When tetragonal Ni2Fe2Y (I4/mmm) is calculated with DFT (PBE), the maximum local magnetic moment is 2.61 μB, the μ_0M is 0.93 T, the spin polarization ratio at the Fermi energy (absolute value) is 69 % and the energy advantage of parallel spin alignment over the best alternative arrangement is 35 meV per magnetic atom.
When La6PdI10 (I4/mmm) is calculated with r2SCAN+rVV10, the maximum local magnetic moment is 0.09 μB, the μ_0M is 0.00 T and the spin polarization ratio at the Fermi energy (absolute value) is 7 %.
When Ni2In-type NiMnGe is calculated with r2SCAN+rVV10, the maximum local magnetic moment is 3.69 μB, the μ_0M is 0.00 T, the spin polarization ratio at the Fermi energy (absolute value) is 0.0 % and the energy advantage of parallel spin alignment over the best alternative arrangement is -19 meV per magnetic atom.
When tetragonal RuMg2Gd2 (I4/mmm) is calculated with r2SCAN meta-GGA (remark: the magnetic order is undecided), the maximum local magnetic moment is 7.14 μB, the μ_0M is 1.39 T, the spin polarization ratio at the Fermi energy (absolute value) is 1 % and the energy advantage of parallel spin alignment over the best alternative arrangement is 0.0 meV per magnetic atom.
We ran r2SCAN+U on trigonal TcMnBr6 (P312) and found that its maximum local magnetic moment is 4.54 μB, its μ_0M is 0.11 T and its energy advantage of parallel spin alignment over the best alternative arrangement is -38.3 meV per magnetic atom.
When tetragonal BeMn4MgAs4 (I-42m) is calculated with r2SCAN meta-GGA, the maximum local magnetic moment is 3.95 μB, the μ_0M is 0.00 T and the energy advantage of parallel spin alignment over the best alternative arrangement is -465 meV per magnetic atom.
We ran r2SCAN meta-GGA on cubic AgLi6Cl8 (Fm-3m) and found that its maximum local magnetic moment is 0.37 μB, its μ_0M is 0.04 T, its spin polarization ratio at the Fermi energy (absolute value) is 100 % and its energy advantage of parallel spin alignment over the best alternative arrangement is 14 meV per magnetic atom.
We ran r2SCAN+U on orthorhombic FeZnF4 (Cmmm) and found that its maximum local magnetic moment is 3.47 μB, its μ_0M is 0.00 T and its energy advantage of parallel spin alignment over the best alternative arrangement is -1 meV per magnetic atom.
We ran r2SCAN+rVV10 on tetragonal Mn2CsSbO (I4mm) and found that its maximum local magnetic moment is 3.64 μB, its μ_0M is 0.00 T, its spin polarization ratio at the Fermi energy (absolute value) is 0.0 % and its energy advantage of parallel spin alignment over the best alternative arrangement is -362 meV per magnetic atom.
We ran r2SCAN+U+rVV10 on cubic CoCsCl3 (Pm-3m) and found that its maximum local magnetic moment is 2.66 μB, its μ_0M is 0.00 T and its energy advantage of parallel spin alignment over the best alternative arrangement is -71 meV per magnetic atom. Experimentally, CoCsCl3 (phase not stated) has an ordered moment of 2.3 μB (single crystal, for Co, 4.2 K, neutron diffraction).
We ran r2SCAN+U on monoclinic Mn7LaO12 and found that its maximum local magnetic moment is 3.53 μB, its μ_0M is 1.55 T, its spin polarization ratio at the Fermi energy (absolute value) is 100 % and its energy advantage of parallel spin alignment over the best alternative arrangement is 19 meV per magnetic atom. Experiment gives Mn7LaO12 (C2/m) an ordered moment of 3.86 μB (for Mn, the largest, on the A-site manganese, at 1.5 K, by neutron diffraction, on a powder) and a net moment of 0.2 μB/atom (a remanent moment, at a low temperature, by magnetisation measurements, on a polycrystal).
We ran r2SCAN meta-GGA on cubic Mn6BiO8 (Fm-3m) and found that its maximum local magnetic moment is 4.22 μB, its μ_0M is 0.03 T, its spin polarization ratio at the Fermi energy (absolute value) is 43 % and its energy advantage of parallel spin alignment over the best alternative arrangement is -69 meV per magnetic atom.
We ran DFT (PBE) on rhombohedral Y2EuTe4 (R-3m) and found that its maximum local magnetic moment is 6.85 μB, its μ_0M is 0.32 T and its energy advantage of parallel spin alignment over the best alternative arrangement is 0.0 meV per magnetic atom.
When tetragonal MnBaSi (P4/nmm) is calculated with r2SCAN meta-GGA, the maximum local magnetic moment is 3.93 μB, the μ_0M is 0.00 T, the spin polarization ratio at the Fermi energy (absolute value) is 0.0 % and the energy advantage of parallel spin alignment over the best alternative arrangement is -223 meV per magnetic atom.
When Fe2AlTe4 (Fd-3m) is calculated with r2SCAN meta-GGA, the maximum local magnetic moment is 3.25 μB, the μ_0M is 0.44 T, the spin polarization ratio at the Fermi energy (absolute value) is 77 % and the energy advantage of parallel spin alignment over the best alternative arrangement is 11 meV per magnetic atom.
When orthorhombic U3O8 (Ama2) is calculated with r2SCAN+U, the maximum local magnetic moment is 0.89 μB, the μ_0M is 0.00 T and the energy advantage of parallel spin alignment over the best alternative arrangement is -45 meV per magnetic atom.
We ran r2SCAN meta-GGA on tetragonal MnLiAs (P4/nmm) and found that its maximum local magnetic moment is 4.03 μB, its μ_0M is 0.00 T and its energy advantage of parallel spin alignment over the best alternative arrangement is -421.3 meV per magnetic atom. As measured, it has an ordered moment of 3.72 μB (for Mn, at 1.6 K, by neutron diffraction, on a powder).
When tetragonal CoGeS3 (P42/mcm) is calculated with r2SCAN meta-GGA, the maximum local magnetic moment is 2.18 μB, the μ_0M is 0.00 T and the energy advantage of parallel spin alignment over the best alternative arrangement is -143 meV per magnetic atom.
We ran r2SCAN+U+rVV10 on CoV2O4 (I41/amd) and found that its maximum local magnetic moment is 2.46 μB, its μ_0M is 0.16 T and its energy advantage of parallel spin alignment over the best alternative arrangement is -57 meV per magnetic atom. In the lab, CoV2O4 (spinel, Fd-3m) shows a saturation moment per atom of 0.171 μB (4 K). In the lab, CoV2O4 (spinel, ferrimagnetic, Fd-3m) shows an ordered moment of 3.05 μB (for Co, 5 K, neutron diffraction).
We ran HSE06 hybrid DFT on monoclinic NiYO3 perovskite and found that its maximum local magnetic moment is 1.62 μB and its μ_0M is 0.22 T. Experiment gives it an ordered moment of 1.4 μB (monoclinic perovskite, for Ni, Ni2+ site of charge-disproportionated structure).
We ran r2SCAN+rVV10 on USbN (P4/nmm) (remark: the magnetic order is undecided) and found that its maximum local magnetic moment is 1.57 μB, its μ_0M is 0.00 T, its spin polarization ratio at the Fermi energy (absolute value) is 0.0 % and its energy advantage of parallel spin alignment over the best alternative arrangement is -4 meV per magnetic atom.
We ran r2SCAN+rVV10 on trirutile VTa2O6 and found that its maximum local magnetic moment is 2.04 μB.
When orthorhombic FeTcMoB2 (Cmmm) is calculated with DFT (PBE), the maximum local magnetic moment is 1.94 μB, the μ_0M is 0.00 T, the spin polarization ratio at the Fermi energy (absolute value) is 0.0 % and the energy advantage of parallel spin alignment over the best alternative arrangement is -39 meV per magnetic atom.
When orthorhombic Fe4Ac3LaO12 (Pmc21) is calculated with r2SCAN+U, the maximum local magnetic moment is 3.91 μB, the μ_0M is 0.00 T and the energy advantage of parallel spin alignment over the best alternative arrangement is -262 meV per magnetic atom.
We ran r2SCAN meta-GGA on triclinic MoWO4 (P-1) and found that its maximum local magnetic moment is 0.46 μB, its μ_0M is 0.00 T, its spin polarization ratio at the Fermi energy (absolute value) is 0.0 % and its energy advantage of parallel spin alignment over the best alternative arrangement is -6 meV per magnetic atom.
When hexagonal Sn2Pb2Mn6ZrP2 (P6/mmm) is calculated with r2SCAN meta-GGA, the maximum local magnetic moment is 3.89 μB, the μ_0M is 0.00 T, the spin polarization ratio at the Fermi energy (absolute value) is 0.0 % and the energy advantage of parallel spin alignment over the best alternative arrangement is -24 meV per magnetic atom.
We ran r2SCAN+U on BiMnF8 (C2/m) and found that its maximum local magnetic moment is 3.15 μB, its μ_0M is 0.00 T and its energy advantage of parallel spin alignment over the best alternative arrangement is -8 meV per magnetic atom.
When monoclinic V2O4H (P21) is calculated with r2SCAN+U+rVV10, the maximum local magnetic moment is 1.26 μB, the μ_0M is 0.57 T and the energy advantage of parallel spin alignment over the best alternative arrangement is 4 meV per magnetic atom.
We ran r2SCAN+U on triclinic Nb3Fe4NaO12 (P1) and found that its maximum local magnetic moment is 3.36 μB, its μ_0M is 0.00 T and its energy advantage of parallel spin alignment over the best alternative arrangement is -50.7 meV per magnetic atom.
When Li6Fe3Sc5S14 (P3m1) is calculated with r2SCAN meta-GGA (remark: the magnetic order is undecided), the maximum local magnetic moment is 3.61 μB, the μ_0M is 0.09 T, the spin polarization ratio at the Fermi energy (absolute value) is 51 % and the energy advantage of parallel spin alignment over the best alternative arrangement is -41 meV per magnetic atom.
We ran r2SCAN+rVV10 on monoclinic FeBaS2 (C2/c) and found that its maximum local magnetic moment is 3.24 μB, its μ_0M is 0.00 T and its energy advantage of parallel spin alignment over the best alternative arrangement is -25.6 meV per magnetic atom.
When tetragonal TiK3S4 (P-421c) is calculated with r2SCAN+rVV10, the maximum local magnetic moment is 0.16 μB, the μ_0M is 0.05 T, the spin polarization ratio at the Fermi energy (absolute value) is 98 % and the energy advantage of parallel spin alignment over the best alternative arrangement is 14 meV per magnetic atom.